First-principles data

PBE+rVV10L run on Li2NbOsO6 (space group R3), -1.2% biaxial strain in the (0001) plane finished: computed band gap = 0.0 eV
GLLB-SC run on BaSrHf2O6 (space group P4/mmm), +1% biaxial strain parallel to (100) finished: computed band gap = 6.6 eV
r²SCAN run on ZrNbCN (space group P4mm), +3% biaxial strain parallel to (001) finished: computed band gap = 0.0 eV
r2SCAN+D3(BJ) run on MgSnN2 (space group P-4m2) finished: computed band gap = 1.2 eV; vs experimental value: MgSnN2 (alloy, Fm-3m): band gap = 2.3 eV
r²SCAN run on Sr2ZrHfO6 (space group P4mm) finished: computed band gap = 4.0 eV
RPBE run on ZrVSe4 (space group Pc) finished: computed band gap = 0.0 eV
GW (G0W0 from PBE) run on MgSiN2 (space group P3m1) finished: computed band gap = 2.9 eV; vs experimental value: MgSiN2 (wurtzite-type superstructure, orthorhombic, Pna21): band gap = 5.6 eV (powder, X-ray absorption and emission spectroscopy)
PBEsol run on HfSi3CGe3 (space group Pmm2) finished: computed band gap = 0.0 eV
HSE06@PBE run on calcite CaCO3 (space group R-3c) finished: computed band gap = 7.2 eV
HSE06@PBE run on AlGa3N4 (space group Cm), Cm order with 46% unlike pairs finished: computed band gap = 3.8 eV; vs experimental value: Al0.25Ga0.75N (alloy, amorphous): optical gap = 4.1 eV (film, from transmission cutoff near 300 nm, UV-visible transmission)
LDA run on Cs2PbCdBr6 (space group Pmm2), uniaxially strained by +2.4% along [010], zero transverse strain finished: computed band gap = 0.5 eV
PW91 run on IrCu3Al8 (space group C222) finished: computed band gap = 0.0 eV